Simulation summary

crystal, space group, case, theory, remark, result, lab value
orthorhombic Ta₂O₅, Cmmm, "Mo atom occupying a Ta lattice site (MoTa), 1 in 8", HSE06@PBE, -, computed maximum gap around the Fermi energy 1.883 eV; computed energy gap between occupied and unoccupied states 1.808 eV; total magnetization of the cell 1 μB; largest local magnetic moment (spin contribution) 0.773 μB, undoped Ta2O5 (phase not stated): band gap 4.0 eV (approximate)
Ag, R-3m, "(11-20) surface, 7.1 Å film", DFT-r2SCAN, -, work function Φ 4.18 eV, Ag (Fm-3m): work function 4.52 eV
ThRu2Ge2, I4/mmm, "As substituting for Ge, 1 in 10", DFT-r2SCAN, -, length of lattice vector a 4.279 Å; length of lattice vector c 9.950 Å; average distance from the dopant site to its 5 nearest neighbors 2.470 Å; volume change per atom -0.045 %, -
SnMgO2, P21/m, "(010) surface, 7.0 Å film", DFT (LDA), -, EA 3.21 eV, -
monoclinic MgZn₅O₆, Cm, -, PBE+D3, -, ΔEf -1.65 eV atom⁻¹, -
tetragonal SiC, I-4m2, under +1% of biaxial strain in the (001) plane, DFT-PBEsol, -, length of lattice vector a 3.113 Å; length of lattice vector c 4.328 Å, -
Zr₂V₂S₃Se₅, -, ultrathin sheet, DFT (LDA), -, magnetization M 0.08 μ_B/atom, -
Sc₄SSe₃Te₂, -, "Br atom occupying a Te lattice site (BrTe) in a sheet, 1 in 4", DFT-PBE, -, length of lattice vector a 3.871 Å; unit-cell edge length b 6.738 Å; distance between the outermost atomic planes 6.692 Å; average distance from the dopant site to its 3 nearest neighbors 2.771 Å; relative change in area per atom -1.583 %, -
CuZn, R-3m, "(10-10) surface, 5.3 Å film", DFT-PBE, -, work function Φ 4.24 eV, -
monoclinic Pt₃Au₂Cu, C2/m, "(1 0 0) facet, 17.0 Å film", DFT-PBEsol, -, computed Eg 0.00 eV, -
orthorhombic Ti₂TaNbSi₈, C222, -, DFT-PBEsol, -, volume 14.1 A^3/atom, -
rhombohedral BiSbSe₂Te, R3m, "ultrathin sheet, 1 layer", DFT (LDA), doubtful, EA 4.66 eV, -
tetragonal NbPO₅, P4/nmm, -, DFT-PBE, -, isotropic shear modulus μ (Hill approximation) 49.16 GPa; isotropic Young's modulus in the Voigt–Reuss–Hill (VRH) scheme 122.0 GPa; second-order elastic constant C11 276.2 GPa; second-order elastic constant C12 60.07 GPa; second-order elastic constant C13 40.70 GPa; second-order elastic constant C33 60.18 GPa, -
orthorhombic BaPbZr₂O₆, Amm2, "neutral vacancy on the O sublattice (VO) (3-fold site), 30-atom cell, from the pure elements", PBE+rVV10L, doubtful: it includes the strain energy of another functional's geometry, formation enthalpy 5.09 eV, -
orthorhombic PdNi₃, Pmmm, "(1 1 0) facet, 8.3 Å film", WC, doubtful: it includes the strain energy of another functional's geometry, E_surf 2.24 J/m2, -
delafossite AgAlO2, R-3m, "(11-20) surface, 8.6 Å film", HSE06@PBE, -, computed Eg 2.79 eV, "bulk AgAlO2 (3-layer polytype, R-3m): band gap 3.2 eV (powder, diffuse reflectance)"
monoclinic VF₄, P2₁/c, "ultrathin sheet, 1 layer", r²SCAN+D3(BJ), -, computed Eg 1.23 eV, -
trigonal HgZn₂S₃, P3m1, "P atom occupying a S lattice site (PS) (site 5 of 6), 1 in 18", DFT-PBEsol, -, substitution energy 1.41 eV, -
Sc2InAlO6, R3, "Cd substituting for Al, 1 in 4", DFT-PBEsol, -, total magnetization of the cell 1 μB; largest local magnetic moment (spin contribution) 0.118 μB, -
orthorhombic NbMo₂, Fmmm, "(1 0 0) facet, 4.8 Å film", RPBE, -, work function Φ 3.15 eV, -
orthorhombic RbO, Immm, -, DFT-r2SCAN, -, ΔEf -1.17 eV atom⁻¹, formation enthalpy -472 kJ/mol for Rb2O2 (298 K)
chloromagnesite (MgCl₂), -, "ultrathin sheet, 2 layers", r²SCAN+D3(BJ), -, harmonic average of the effective mass of holes over crystal directions 6.306 m_0, -
WZ InP, -, "(10-10) facet, 3.6 Å film", revPBE+D3(BJ), -, EA 3.26 eV, InP (F-43m): electron affinity 4.4 eV (300 K)
3R-MoS₂, -, "ultrathin sheet, 3 layers", DFT-PBEsol, -, harmonic average of the effective mass of holes over crystal directions 0.756 m_0, -
2H-SnS₂, -, "ultrathin sheet, 2 layers", HSE06@PBE, -, computed minimum direct band gap 2.537 eV, bulk SnS2 (P-3m1): smallest direct gap 2.88 eV (optical measurement)
CdZn5O6, P3m1, "Ni substituting for Zn (site 1 of 5), 1 in 15", DFT-PBEsol, doubtful: it includes the strain energy of another functional's geometry, substitution energy 2.42 eV, -
Pt, -, "(1 1 1) facet, 11.4 Å film", DFT-PBEsol, -, average nearest-neighbour interatomic distance 2.758 Å; slab thickness between the outermost nuclei 9.029 Å; shortest interatomic contact 2.751 Å, -
tetragonal LiO₄I, I4₁/a, -, PBE+D3(BJ), -, harmonic average of the effective mass of holes over crystal directions 3.191 m_0, -
InAl3As4, I-42m, -, HSE06@PBE, -, computed Eg 2.10 eV, -
PbSiGe2, Pmm2, "P substituting for Si, 12.5% P", DFT-r2SCAN, doubtful, D(E) averaged from about 0.4 eV below to about 0.4 eV above EF 0.137 states/eV per atom, -
zinc-blende FeN, F-43m, "(110) surface, 8.9 Å film", DFT-PBEsol, doubtful, work function Φ 5.07 eV, -
L10 NiFe, -, "(1 1 0) facet, 10.7 Å film", rVV10, -, largest local magnetic moment (spin contribution) 2.881 μB, -